crystal  symmetry  system  theory  cell volume per atom [Å3/atom]  measured
D022 TaNi3  I4/mmm  -2.4% biaxial strain in the (100) plane  EAM (force field)  12  unstrained TaNi3 (I4/mmm): volume = 12.26 Å³/atom (diffraction)
AsNb4O16Sb3  P1  -  MACE-MPA-0 (machine-learned potential)  14  -
ordered BaSe0.25S0.5Te0.25  Pmmm  -  r2SCAN  37  -
AgCd2InS4  I-42m  -3% (001) biaxial strain  r2SCAN  25  -
CsCuSe  Cmcm  [100] axis strained uniaxially by +1.2%  r2SCAN  37  -
BCuHg2S4  I-4  -  HSE06  19  -
ordered Mg0.5Cd0.25Zn0.25Te  P-4m2  -  PET-OMat-S+D3(BJ) (machine-learned potential)  32  -
B19 PtV  -  -  OFR2  14  PtV (P4/mmm): volume = 14.08 Å³/atom (diffraction)